DFT results

Task: estimate the DFT (PBEsol) result for α-magnesium dihydride (at 3 gigapascals) (remark: without LO-TO splitting).
Answer: highest zone-center phonon 1566 cm-1

Task: estimate the MACE-MPA-0 (machine-learned potential) result for tetragonal Rb₂In₂PbSn (No. 99) (+1.8% [001]/[110] shear strain) (remark: without LO-TO splitting).
Answer: highest zone-center phonon 109 cm-1

Task: estimate the rVV10 result for trigonal VSn₂S₂Se₄ (No. 156) (remark: without LO-TO splitting).
Answer: highest zone-center phonon 303 cm-1

Q: What does rVV10 give for monoclinic PdNb₂S₆ (No. 12) (remark: without LO-TO splitting)?
A: The highest zone-center phonon is 369 cm-1.

Q: What does DFT (PBEsol) give for rhombohedral RbLaSSe (No. 160) (remark: without LO-TO splitting)?
A: The highest zone-center phonon is 215 cm-1.

Q: What does rVV10 give for MgAt2 (P42/nmc) (remark: without LO-TO splitting)?
A: The highest zone-center phonon is 291 cm-1.

Task: estimate the BEEF-vdW result for ZrTe2 (R-3m) (-0.5% biaxial strain in the (0001) plane) (remark: without LO-TO splitting).
Answer: highest zone-center phonon 205 cm-1

Q: What does DFT (PBEsol) give for rhombohedral Zn₅S₃Te₂ (No. 160) (remark: without LO-TO splitting)?
A: The highest zone-center phonon is 327 cm-1.

Task: estimate the r2SCAN meta-GGA result for cubic CsO₄Cl (remark: without LO-TO splitting).
Answer: highest zone-center phonon 1060 cm-1

Q: What does DFT (PBEsol) give for trigonal Mg₂STe (No. 156) (remark: without LO-TO splitting)?
A: The highest zone-center phonon is 344 cm-1.

Q: What does DFT (PBEsol) give for tetragonal zirconium orthogermanate (ZrGeO₄) (No. 119) (remark: without LO-TO splitting)?
A: The highest zone-center phonon is 715 cm-1.
In the lab, ZrGeO4 (I41/a) shows a highest zone-centre phonon of 802 cm⁻¹ (powder, Raman spectroscopy).

Q: What does r2SCAN meta-GGA give for chalcopyrite ZnSnAs2 (I-42d) (-2.4% uniaxial strain along [001], other dimensions held) (remark: without LO-TO splitting)?
A: The highest zone-center phonon is 245 cm-1.

Task: estimate the r2SCAN meta-GGA result for AgAuSn8 (C222) (-2% biaxial strain in the (100) plane) (remark: without LO-TO splitting).
Answer: highest zone-center phonon 141 cm-1

Q: What does HSE06 hybrid DFT give for tetragonal IrCuZnGa (No. 119) (remark: without LO-TO splitting)?
A: The highest zone-center phonon is 206 cm-1.

Q: What does HSE06 hybrid DFT give for tetragonal AlNiCu₄ (No. 123) (remark: without LO-TO splitting)?
A: The highest zone-center phonon is 278 cm-1.

Q: What does r2SCAN meta-GGA give for orthorhombic silver(I) dicyanamide (AgC₂N₃) (No. 62) (under biaxial strain of -1% in the (001) plane) (remark: without LO-TO splitting)?
A: The highest zone-center phonon is 2354 cm-1.